According to WC, Au2Ta2P3Cl3 in Amm2 has a computed band gap of 0.00 eV. According to r2SCAN, CrNaP$_2$O$_7$ in P2$_1$ has a largest on-site spin moment of 2.870 μ_B. According to PBE0, a 2D sheet of GaS has an E$_{vac}$ − E$_{CBM}$ of 3.33 eV. At the PBEsol level, NiPt$_2$CoSi$_4$ in Pm shows a unit cell dimension a of 5.327 Å, a lattice parameter b of 3.389 Å, a unit cell dimension c of 5.840 Å, a mass density of 9.766 g/cm3, a mean nearest-neighbour (NN) spacing of 2.306 Å and a β (conventional cell) of 90.13 degrees. According to PET-MAD-S 1.6 (machine-learned potential), ScIn$_5$N$_6$ in Cm (remark: without LO-TO splitting) has a highest-frequency Γ mode without LO–TO splitting of 600 cm^-1. At the PBE+U level, MnCuAsO$_4$ in Pnma shows a net spin moment of 0.00 μB/atom. According to MS2, SnGePb4 in P3m1 (at 1 GPa) has a D(E) averaged from about 0.2 eV below to about 0.2 eV above E$_F$ of 0.211 states/eV per atom. According to PBE, Al$_3$Ta$_3$C$_5$ in P6$_3$/mmc (remark: doubtful: it includes the strain energy of another functional's geometry) has a ΔE$_f$ of -0.33 eV per atom. According to r2SCAN, WTaSe$_2$Te$_2$ in P3m1 has a D(E) averaged from about 0.2 eV below to about 0.2 eV above E$_F$ of 0.478 states/eV per atom. According to PBEsol, Cd$_3$Na$_2$Se$_4$ in P$\bar{4}$3m has a lowest optical phonon frequency at Γ (imaginary shown as negative) of 47.56 cm^-1. At the PBE level, NbRuO$_4$ in Cmmm (+1.2% strain applied along the [100] axis) shows a D(E) averaged from about 0.2 eV below to about 0.2 eV above E$_F$ of 0.724 states/eV per atom. At the PET-OMat-S (machine-learned potential) level, RuGe in P6$_3$/mmc (starting model isostructural with NiAs) shows a ΔE$_f$ of -0.11 eV per atom. At the PBE level, AgPtMo$_2$ in Pmm2 (-1% strain applied along the [001] axis) shows a maximum first-shell bond length around platinum of 2.894 Å and a mean transverse strain ε$_{trans}$ of 0.260 %. According to PBE, orthorhombic PtSi in Pnma (-1.5% biaxial strain in the (001) plane) has a maximum first-shell bond length around silicon of 2.846 Å and a (001) out-of-plane strain of 1.468 %. At the HSE06@PBE level, Al$_5$InAs$_6$ in P3m1 shows a computed band gap of 1.75 eV. At the PET-OMat-S (machine-learned potential) level, Ga$_4$InP$_2$Sb$_3$ in R3m (remark: without LO-TO splitting) shows a highest-frequency Γ mode without LO–TO splitting of 332 cm^-1. At the PBEsol level, A15 GaNb$_3$ shows a ΔE$_f$ of -0.21 eV per atom. According to PBE, InYN$_2$ in R$\bar{3}$m has a volume of 13.8 A^3/atom. At the PBE level, GaInCu$_2$O$_4$ in P2/m shows a volume of 13.0 A^3/atom. According to PBE, TaAlBa$_2$O$_6$ in P4/mmm (remark: doubtful) has a hole conductivity effective mass (directional harmonic mean) of 1.354 mₑ. According to PBE+SOC, CsCl-type TlI in Pm$\bar{3}$m has a computed band gap of 1.19 eV. Measurements on TlI (Cmcm) find a band gap of 2.8 eV. According to PBE, MnNaF$_3$ in Pm$\bar{3}$m (remark: not the ground state; without LO-TO splitting) has a highest-frequency Γ mode without LO–TO splitting of 403 cm^-1. At the r2SCAN level, TiN (-0.5% strain applied along the [001] axis) shows a computed band gap of 0.00 eV. When unstrained TiN (rock-salt (B1), Fm-3m) is measured, the band gap is 0 eV (a metal, no gap). At the PBEsol level, GaBN2 in R3m shows a lowest optical phonon frequency at Γ (imaginary shown as negative) of 260.2 cm^-1, a one-third of the trace of the high-frequency dielectric tensor of 5.444, a directionally averaged long-wavelength refractive index of 2.333 and an optical anisotropy Δn (n$_e$ − n$_o$) of 0.052. According to PBE, NbYO$_4$ in P$\bar{4}$m2 (pressure: 12 GPa) has a volume of 10.9 A^3/atom. As measured, NbYO4 (C2/c) at ambient pressure has a volume of 12.36 Å³/atom (diffraction). At the PBE level, ordered Ta$_{0.5}$Nb$_{0.5}$N in Imm2 shows a ΔE$_f$ of -1.14 eV per atom. At the MACE-MPA-0 (machine-learned potential) level, Nb$_6$AsP$_5$ in Imm2 (+2.4% strain applied along the [010] axis) shows a volume of 16.0 A^3/atom. At the r2SCAN level, Ru$_2$P in Pnma (-0.5% biaxial strain parallel to (001)) shows a D(E) averaged from about 0.4 eV below to about 0.4 eV above E$_F$ of 0.820 states/eV per atom. According to PBE, Al$_2$BiLaO$_6$ in P4$_2$/mcm has a computed band gap of 2.93 eV. According to PW91, PbRb$_2$PBr in Cmmm (remark: doubtful: it includes the strain energy of another functional's geometry) has a ΔE$_f$ of -0.61 eV per atom. According to r2SCAN, antifluorite Rb2S in Fm-3m (at 1.5 GPa) has a computed band gap of 2.40 eV. At the PBE level, BaTi2Sb2S in P4/mmm shows a D(E) averaged from about 0.2 eV below to about 0.2 eV above E$_F$ of 0.780 states/eV per atom, a spin polarization near the Fermi level of 35.84 % and a largest on-site spin moment of 0.829 μ_B.